DFT results

At the DFT-LDA level, a neutral In vacancy (site 1 of 5) in In5Al3As8 (Pm) (32-atom cell) shows a computed widest gap near the Fermi level of 0.325 eV and a computed gap between filled and empty levels of 0.000 eV.
At the r²SCAN+rVV10 level, a neutral S vacancy (site 1 of 3) in TiSn3S6Se2 (C2) (24-atom cell) shows a computed widest gap near the Fermi level of 0.252 eV and a computed gap between filled and empty levels of 0.252 eV.
At the DFT (r2SCAN) level, the point defect Sb_Te in orthorhombic Cs2TeOF4 (Cmcm) (substitution level 1/4) shows a computed widest gap near the Fermi level of 3.142 eV and a computed gap between filled and empty levels of 1.355 eV.
According to hybrid DFT (HSE06), the point defect V_Zn[0] (site 1 of 3) in rhombohedral HgZn5Te6 (R3) (24-site supercell) has a computed widest gap near the Fermi level of 1.424 eV and a computed gap between filled and empty levels of 0.000 eV.
According to GW (G0W0@r²SCAN), trigonal SrSnP2O8 (P-3) has a computed widest gap near the Fermi level of 7.000 eV and a computed gap between filled and empty levels of 7.000 eV. As measured, SrSnP2O8 (phase not stated) has an optical gap of 3.76 eV (UV absorption edge, UV-Vis absorption).
According to r²SCAN+D3(BJ)-ATM, a neutral Se vacancy (site 3 of 6) in Ga8TeSe6S (P3m1) (48-atom cell) has a computed widest gap near the Fermi level of 0.309 eV and a computed gap between filled and empty levels of 0.309 eV.
At the hybrid DFT (HSE06) level, orthorhombic K3InP2 (Ibam) shows a computed widest gap near the Fermi level of 1.500 eV and a computed gap between filled and empty levels of 1.500 eV.
According to hybrid DFT (HSE06), the point defect Br_O in β-cristobalite silica (I-42d) (substitution level 1/16) has a computed widest gap near the Fermi level of 3.745 eV, a computed gap between filled and empty levels of 1.776 eV, a net spin moment of the cell of 1 μB and a largest spin moment on one atom of 0.085 μB. As measured, undoped SiO2 (amorphous, fused silica) has a band gap of 9.0 eV (298 K).
According to DD-RSH-CAM, the point defect Hg_Cd in wurtz-stannite Ag2CdGeS4 (substitution level 1/4) has a computed widest gap near the Fermi level of 2.125 eV and a computed gap between filled and empty levels of 2.125 eV. When undoped Ag2CdGeS4 (Pna21) is measured, the band gap is 2.32 eV (UV/vis/NIR diffuse reflectance).
According to PBEsol+D3(BJ), the point defect K_Na in monoclinic NaLi2LaBi2 (C2/m) (substitution level 1/4) has a computed widest gap near the Fermi level of 0.251 eV and a computed gap between filled and empty levels of 0.251 eV.
According to hybrid DFT (HSE06), the point defect Se_In in wolframite indium niobate (substitution level 1/4) has a computed widest gap near the Fermi level of 1.888 eV, a computed gap between filled and empty levels of 1.883 eV and a net spin moment of the cell of 1 μB.
At the B1WC level, the point defect V_In[0] in orthorhombic Sc2InN3 (Pmmm) (24-site supercell) (remark: doubtful: the moment doesn't fit the electron count, so bands are partly filled on this k-mesh) shows a computed widest gap near the Fermi level of 0.812 eV, a computed gap between filled and empty levels of 0.000 eV, a net spin moment of the cell of 2.037 μB and a largest spin moment on one atom of 0.367 μB.
At the hybrid DFT (HSE06) level, triclinic Ge6SSe2Te3 (P1) shows a computed widest gap near the Fermi level of 0.668 eV and a computed gap between filled and empty levels of 0.668 eV.
At the RS-DDH level, Zn substituting for Hg in Cu2HgSiS4 (Pmn21) (1 in 4) shows a computed widest gap near the Fermi level of 1.546 eV and a computed gap between filled and empty levels of 1.546 eV.
At the HSEsol level, the point defect V_Sn[0] (site 3 of 3) in monoclinic MgSn3Zn2O6 (Cm) (24-site supercell) shows a computed widest gap near the Fermi level of 1.834 eV and a computed gap between filled and empty levels of 0.985 eV.
At the hybrid DFT (HSE06) level, the point defect O_i[0] in rhombohedral NaScBi2O6 (R3) (30-site supercell) shows a computed widest gap near the Fermi level of 2.015 eV and a computed gap between filled and empty levels of 2.015 eV.
At the evGW0@r²SCAN level, the point defect V_Br[0] in monoclinic HgC4N2H4Br2 (C2/m) (26-site supercell) (remark: doubtful) shows a computed widest gap near the Fermi level of 2.098 eV.
At the hybrid DFT (HSE06) level, the point defect As_N in orthorhombic nickel carbodiimide (Cmcm) (substitution level 1/16) (remark: doubtful) shows a computed widest gap near the Fermi level of 1.757 eV.
At the rVV10 level, the point defect Cu_Pb in galena (lead sulfide) (x_Cu = 6.25%) shows a computed widest gap near the Fermi level of 0.360 eV and a computed gap between filled and empty levels of 0.000 eV. In experiments on undoped PbS (Fm-3m), the band gap is 0.39 eV (300 K).
According to hybrid DFT (HSE06), the point defect Sr_K (10-fold site) in tetragonal K3PdH5 (P4/mbm) (substitution level 1/12) has a computed widest gap near the Fermi level of 3.444 eV, a net spin moment of the cell of 1 μB and a largest spin moment on one atom of 0.054 μB.
According to mTASK, the point defect Ge_O (next to 3 Al) in orthorhombic magnesium aluminate (Cmcm) (substitution level 1/24) has a computed widest gap near the Fermi level of 3.112 eV and a computed gap between filled and empty levels of 1.661 eV.
At the M05-2X level, the point defect Pd_Sn in Ruddlesden-Popper barium orthostannate (substitution level 1/5) shows a computed widest gap near the Fermi level of 6.423 eV and a computed gap between filled and empty levels of 6.423 eV.
At the HSE06@PBE level, the point defect Sb_Zn (site 2 of 2) in triclinic HZn2PO5 (P-1) (x_Sb = 12.5%) shows a computed widest gap near the Fermi level of 2.344 eV, a computed gap between filled and empty levels of 1.795 eV, a net spin moment of the cell of 1 μB and a largest spin moment on one atom of 0.322 μB.
According to HSEsol, the point defect Ni_Rh in a sheet of RhAlCl6 (substitution level 1/4) has a computed widest gap near the Fermi level of 2.879 eV, a net spin moment of the cell of 1 μB and a largest spin moment on one atom of 1.398 μB.
According to hybrid DFT (HSE06), a neutral Ta vacancy in K3TaSeTe3 (R3m) (32-atom cell) has a computed widest gap near the Fermi level of 0.847 eV, a computed gap between filled and empty levels of 0.847 eV, a net spin moment of the cell of 1 μB and a largest spin moment on one atom of 0.139 μB.
At the DD-r²SCANH level, the point defect Si_Ge in orthorhombic HfTi2GeO8 (Pmm2) (substitution level 1/4) shows a computed widest gap near the Fermi level of 4.000 eV and a computed gap between filled and empty levels of 4.000 eV.
At the DFT (r2SCAN) level, monoclinic K2ZnTe2 (C2/c) shows a computed widest gap near the Fermi level of 2.395 eV and a computed gap between filled and empty levels of 2.395 eV. When K2ZnTe2 (Ibam) is measured, the band gap is 3.0 eV (powder, optical).
At the hybrid DFT (HSE06) level, triclinic Li2Sn2Se3 (P-1) shows a computed widest gap near the Fermi level of 0.688 eV and a computed gap between filled and empty levels of 0.688 eV.
According to MS1, monoclinic ZnC4H2O4 (C2/c) has a computed widest gap near the Fermi level of 3.582 eV and a computed gap between filled and empty levels of 3.582 eV.
According to hybrid DFT (HSE06), the point defect Ti_As in orthorhombic Cu3AsS4 (substitution level 1/4) (remark: doubtful) has a computed widest gap near the Fermi level of 1.062 eV. In experiments on undoped Cu3AsS4 (Pmn21), the band gap is 1.24 eV.
According to hybrid DFT (HSE06), a neutral In vacancy (next to 2 As and 2 P) in In4GaP4As (I-4m2) (30-atom cell) has a computed widest gap near the Fermi level of 0.725 eV and a computed gap between filled and empty levels of 0.000 eV.
According to hybrid DFT (HSE06), the point defect Li_i[0] in Engel's salt (KMgH9C2O10) (46-site supercell) has a computed widest gap near the Fermi level of 3.518 eV, a computed gap between filled and empty levels of 2.403 eV, a net spin moment of the cell of 1 μB and a largest spin moment on one atom of 0.268 μB.